Calculated properties

| Formula | Symmetry | Case | experiment | Functional | Remark | Result |
|---|---|---|---|---|---|---|
| pyrite-type NiS2 | - | - | a = 5.668 Å (vaesite) | RPBE | - | lattice constant a 5.716 Å |
| β-Ga2O3 | C2/m | - | a = 12.219, b = 3.04, c = 5.805 Å (monoclinic beta, ceramic, powder XRD, on the paper's own axes) | PBEsol | - | lattice constant a 12.294 Å; lattice constant b 3.052 Å; lattice constant c 5.819 Å; cell angle β 103.76 degrees |
| K2O2 | Cmce | - | volume 19.10 Å³/atom (diffraction) | r2SCAN | - | volume 18.8 Å³/atom |
| Ni1 O4 W1 | P2/c | - | - | PBE+D3 | the highest of several in any direction | LO phonon at Γ 824 cm⁻¹ |
| rock-salt EuS | - | - | electronic permittivity 4.7 (rocksalt, single crystal, 298 K, reflectivity) | HSE06 | - | electronic permittivity 5.97 |
| Eu3Fe5O12 garnet | - | - | shear modulus 74.5 GPa (garnet, 298 K, Hill average of single-crystal stiffnesses), Young's modulus 192.6 GPa (garnet, 298 K, Hill average of single-crystal stiffnesses), Poisson's ratio 0.293 (garnet, 298 K, Hill average of single-crystal stiffnesses), C11 251 GPa (garnet, single crystal, 300 K), C12 107 GPa (ultrasonic velocities) | r²SCAN+D4 | - | isotropic shear modulus 72.2 GPa; isotropic Young's modulus 187 GPa; isotropic Poisson's ratio 0.299; elastic constant C11 258 GPa; elastic constant C12 104 GPa; elastic constant C13 104 GPa |
| titanite-type CaSi2O5 | - | - | bulk modulus 178.2 GPa (titanite A2/a, isothermal, A2/a phase stable above about 0.2 GPa, K' fixed at 4, high-pressure X-ray diffraction) | PBEsol | - | bulk modulus 170 GPa |
| Co1 P1 S3 | C2/m | - | a = 5.895, b = 10.19 Å (monoclinic layered, single crystal, 160 K, single-crystal neutron diffraction, on the paper's own axes) | LAK | - | lattice constant a 5.985 Å; lattice constant b 10.393 Å; lattice constant c 6.838 Å; cell angle β 106.76 degrees |
| vacancy-ordered double perovskite Cs2SnBr6 | Fm-3m | - | a = 10.77 Å (K2PtCl6 type) | SCAN | - | lattice constant a 10.916 Å |
| Cs2Cd3Te4 | Ibam | - | - | r2SCAN | - | cohesive energy 2.41 eV per atom |
| Cu3 N1 | Pm-3m | - | - | r²SCAN+D3 | the highest polar mode's | TO phonon at Γ 687 cm⁻¹ |
| fluorite-type SrF2 | - | - | zone-centre TO phonon 217 cm⁻¹ (fluorite) | OFR2 | - | TO phonon at Γ 219 cm⁻¹ |
| In3 Pd2 | P-3m1 | - | - | PET-OMATPES (a learned potential that was trained on r²SCAN), at its own relaxed structure and not DFT's | - | volume 20.1 Å³/atom |
| jalpaite (Ag3CuS2) | - | using the r²SCAN-relaxed structure | band gap 1.05 eV (room-temperature tetragonal, powder, 300 K, diffuse reflectance) | G₀W₀@r²SCAN | - | computed band gap 0.92 eV |
| Ca2 O7 Ta2 | C2 | - | - | HSE06, corrected for spin-orbit coupling | - | computed least direct gap 4.89 eV |
| B2 U1 | P6/mmm | - | a = 3.13, c = 3.989 Å (diffraction) | r²SCAN0 | - | lattice constant a 3.126 Å; lattice constant c 4.012 Å |
| Mn5Si3-type Zr5Si3 | P63/mcm | - | Debye temperature 434 K (calorimetric, low-temperature specific heat) | PBE | - | longitudinal speed of sound 6.42 km/s; transverse speed of sound 3.78 km/s; Debye temperature 465 K |
| Na2 O7 Ti3 | P2_1/m | - | - | r2SCAN | - | cohesive energy 6.02 eV per atom |
| Cr7C3 | Pnma | - | formation enthalpy -149.2 kJ/mol, or -0.1546 eV/atom (298 K, adiabatic oxygen combustion calorimetry) | rev-vdW-DF2 | - | energy of formation -0.15 eV/atom |
| B4 Mn3 | Immm | - | formation enthalpy -236.4 kJ/mol (orthorhombic, 298 K) | r²SCAN0 | - | energy of formation -0.08 eV/atom |
| cotunnite-type PbBr2 | - | r2SCAN+rVV10 optimized structure | band gap 4.23 eV (from exciton spectrum) | QSGW with the vertex | - | computed least direct gap 5.33 eV |
| rock-salt YN | Fm-3m | - | formation enthalpy -71.5 kcal/mol (fcc, 298 K) | PET-OMATPES (a learned potential that was trained on r²SCAN), at its own relaxed structure and not DFT's | - | energy of formation -1.98 eV/atom |
| C1 Cr2 Ga1 | P6_3/mmc | - | a = 2.88, c = 12.61 Å | AM05 | - | lattice constant a 2.825 Å; lattice constant c 12.382 Å |
| rock-salt LiBr | Fm-3m | - | volume 20.81 Å³/atom (diffraction) | BLYP | - | volume 22.2 Å³/atom |